Computed values

| Compound | Space group | Case | Method | Result | experiment |
|---|---|---|---|---|---|
| CsRbAgP | No. 11 | - | HSE06 | volume 33.8 Å³ per atom | - |
| La<sub>2</sub>Pd<sub>2</sub>Cu | No. 12 | cell parameters taken from La<sub>2</sub>Au<sub>2</sub>Cu | r2SCAN+SOC | electronic density of states near the Fermi level (within about 0.2 eV) 0.676 states/eV per atom | - |
| indium tungstate | No. 60 | (001) biaxial strain, ε = +1.5% | PBEsol | strain energy 1.617 meV per atom; average in-plane normal stress (+ tensile, − compressive) 0.968 GPa | - |
| B1 magnesium oxide | - | - | r2SCAN | theoretical density 3.626 g/cm3; mean nearest-neighbour distance 2.098 Å; length of lattice vector a 4.195 Å; average of the 6 shortest interatomic distances from the Mg site 2.098 Å | density 3.58 g/cm³ (magnesia), a = 4.212 Å (NaCl type, 298 K, fine powder, X-ray diffraction) |
| LaCoIn<sub>6</sub> | No. 123 | - | BEEF-vdW | volume 25.5 Å³ per atom | - |
| Cr<sub>3</sub>AgSe<sub>8</sub> | No. 12 | - | r2SCAN | electronic density of states near the Fermi level (within about 0.4 eV) 0.371 states/eV per atom; spin polarization around the Fermi energy 46.01 %; largest local spin magnetic moment μ<sub>spin</sub> 3.050 μ_B | - |
| NbCo | No. 62 | - | HSE06 | volume 13.7 Å³ per atom | - |
| ZrNiSi | No. 62 | - | MACE-MPA-0 (machine-learned potential) | formation energy -0.91 eV atom⁻¹ | - |
| LaLiTiO4 | P4/nmm | at 9 GPa | HSE06 | calculated electronic band gap 4.46 eV | - |
| Cu<sub>2</sub>MgCl<sub>4</sub> | No. 39 | - | PET-OMat-S+D3(BJ) (machine-learned potential) | formation energy -1.14 eV atom⁻¹ | - |
| Nb<sub>2</sub>VNi | No. 40 | -0.8% [010] uniaxial strain | r2SCAN | volume 15.0 Å³ per atom | - |
| VNi<sub>5</sub> | No. 65 | -3% [001] uniaxial strain | PBEsol | electronic density of states near the Fermi level (within about 0.2 eV) 1.083 states/eV per atom; strain energy 5.506 meV per atom; σ<sub>uniaxial</sub> (tensile > 0) -5.342 GPa | - |
| WMo2O8 | P-3m1 | +3% biaxial strain in the (001) plane | PBEsol+DMFT | largest screened d-shell local moment in the paramagnetic phase 0.127 μ_B; largest instantaneous d-shell magnetic moment 1.594 μ_B; m*/m<sub>band</sub> 1.076 | - |
| TiMo<sub>3</sub> | No. 225 | - | PET-OMat-S (machine-learned potential) | formation energy -0.11 eV atom⁻¹ | - |
| AsSeCl | P21/m | - | vdW-DF2 | formation energy -0.46 eV atom⁻¹ | - |
| vanadyl molybdate | No. 85 | - | SCAN | largest local spin magnetic moment μ<sub>spin</sub> 0.967 μ_B | ordered moment 0.41 μB (for V, 2 K, neutron powder diffraction) |